Task: estimate the MACE-MPA-0 (machine-learned potential) result for the (101̄0) surface plane of Ni₂CoSi₆ (#164) (6.5 Å film).
Answer: surface energy 1.43 J/m²

Task: estimate the MACE-MPA-0 (machine-learned potential) result for the (010) surface plane of Al₃Cu₄AgPt₂ (#8) (8.4 Å film).
Answer: surface energy 1.12 J/m²

Task: estimate the rSCAN result for the (110) surface plane of MoWSi₄ (#67) (3.9 Å film).
Answer: E_vac − EF 5.02 eV

Q: What does DFT-r2SCAN give for the point defect Sr_K in O3-potassium chromium disulfide (1 in 7)?
A: The lattice constant a is 3.693 Å, the c-axis length is 20.80 Å, the ⟨dNN⟩ (dopant site, 6-fold coordination) is 3.013 Å and the relative change in mean atomic volume is 0.352 %.

Task: estimate the vdW-DF-cx result for NiSi₂ (nickel disilicide) (#225).
Answer: volume 13.4 A^3/atom
Measurements on NiSi2 (Fm-3m) find a volume of 13.17 Å³/atom (diffraction).

Task: estimate the DFT-PBEsol result for a (101) film of Sc2BiO4Br (about 7 Å thick (on the ordered crystal's own axes)).
Answer: valence band maximum below the vacuum level 5.44 eV

Task: estimate the DFT-PBE result for CdZnSnO4 (Pmma).
Answer: lattice constant a 6.268 Å, b 3.306 Å and c-axis length 9.072 Å

Q: What does PBE+D3(BJ) give for a 2D sheet of SnGeSe₃S?
A: The electron affinity is 5.71 eV.

Task: estimate the SevenNet-l3i5 (machine-learned potential) result for the neutral point defect V_O in ZrSiO₄ (zirconium silicate) (#216) (24-atom cell, from the pure elements).
Answer: formation energy 5.77 eV

Q: What does DFT (LDA) give for the (112̄0) surface plane of GaInAsBi (#156) (4.3 Å film)?
A: The calculated band-gap energy is 1.32 eV.

Task: estimate the PET-MAD-S 1.6 (machine-learned potential) result for the point defect Te_Sb in CuPt-ordered In₂AsSb (1 in 7).
Answer: ΔE_sub -0.57 eV

Task: estimate the PBEsol+D3(BJ) result for the neutral point defect V_P (next to 1 Ga and 3 In) in GaIn₂P₃ (#156) (24-atom cell, from the pure elements) (remark: doubtful: it includes the strain energy of another functional's geometry).
Answer: formation energy 2.66 eV

Task: estimate the DFT-r2SCAN result for the point defect Ga_Cd (site 3 of 6) in Cd₆Se₅Te (#156) (1 in 18).
Answer: lattice constant a 4.392 Å, c-axis length 21.42 Å, ⟨dNN⟩ (dopant site, 4-fold coordination) 2.555 Å and relative change in mean atomic volume -0.187 %

Task: estimate the optB88-vdW result for the (100) surface plane of WGeSi (#107) (4.9 Å film).
Answer: E_vac − EF 4.83 eV

Q: What does DFT-r2SCAN give for Nb₂ZrTa₃N₃ (#8)?
A: The mean nearest-neighbour (NN) distance of niobium for a coordination number of 3 is 2.188 Å and the mean nearest-neighbour (NN) distance of zirconium for a coordination number of 3 is 2.229 Å.

Q: What does DFT (LDA) give for the point defect Sb_Se (site 2 of 6) in ZnCd₄MgSe₆ (#6) (1 in 12) (remark: doubtful)?
A: The cell spin magnetic moment is 0.445 μ_B and the largest atomic spin magnetic moment is 0.096 μ_B.

Q: What does DFT-r2SCAN give for the point defect Au_Ru (next to 6 Pt and 6 Ru) in PtRu₂ (#155) (1 in 16)?
A: The lattice constant a is 4.750 Å, the c-axis length is 13.18 Å, the ⟨dNN⟩ (dopant site, 12-fold coordination) is 2.769 Å and the relative change in mean atomic volume is 1.278 %.

Task: estimate the DFT-PBEsol result for the neutral point defect V_C (site 1 of 6) in SnSi₅C₆ (#156) (48-atom cell, from the pure elements).
Answer: formation energy 3.69 eV

Task: estimate the DFT (LDA) result for the neutral point defect V_O in IrK₄O₄ (#87) (36-atom cell).
Answer: cell spin magnetic moment 8 μ_B and largest atomic spin magnetic moment 1.409 μ_B

Q: What does DFT-PBE give for ZrHfSi₂ (#11)?
A: The minimum distance between any two atoms is 2.473 Å.

Q: What does DFT-r2SCAN give for the (11-20) surface of WTiC2 (R-3m) (6.1 Å film)?
A: The calculated band-gap energy is 0.00 eV.

Q: What does PBE+D3(BJ) give for BiCdO₂Cl (#11)?
A: The volume is 19.1 A^3/atom.
Experiment gives it a volume of 18.65 Å³/atom (293 K, diffraction).

Q: What does DFT-PBEsol give for GeSiO₄ (#31)?
A: The formation energy per atom is -2.22 eV per atom.

Task: estimate the DFT-PBEsol result for hcp ruthenium.
Answer: density of states within about 0.2 eV of the Fermi energy 0.828 states/eV per atom

Task: estimate the DFT-PBEsol result for bcc indium.
Answer: DOS at EF 0.471 states/eV per atom and average band velocity magnitude at EF 14.46 10⁵ m/s

Q: What does DFT-PBE give for the (001) surface plane of W₂Ti (#12) (9.0 Å film)?
A: The surface energy is 2.76 J/m².

Q: What does DFT (LDA) give for beta-diantimony tetroxide (#15)?
A: The formation energy per atom is -1.51 eV per atom.
When SbO2 (phase not stated) is measured, the formation enthalpy is -447.99 kJ/mol (298 K).

Q: What does HSEsol give for a (110) surface slab of TiO₂ (titanium dioxide) (about 12 Å thick, with Se for the outermost O)?
A: The calculated band-gap energy is 0.00 eV.

Q: What does DFT-PBE give for fcc silver?
A: The volume is 17.8 A^3/atom.
Measurements on it find a volume of 17.05 Å³/atom (293 K, diffraction).

Q: What does PBE+D3(BJ) give for the neutral point defect V_S (site 3 of 5) in MoW₃S₅Se₃ (#8) (24-atom cell)?
A: The calculated largest energy gap near the Fermi level is 0.572 eV and the calculated highest occupied to lowest unoccupied eigenvalue gap is 0.572 eV.

Task: estimate the DFT-PBE result for the (010) surface plane of IrTiO₄ (#14) (7.3 Å film).
Answer: density of states within about 0.2 eV of the Fermi energy 0.449 states/eV per atom

Q: What does PBE+D3(BJ) give for a 2D sheet of BiI₃ (bismuth triiodide) (#162) (2 layers)?
A: The cleavage energy Ecl is 0.20 J/m².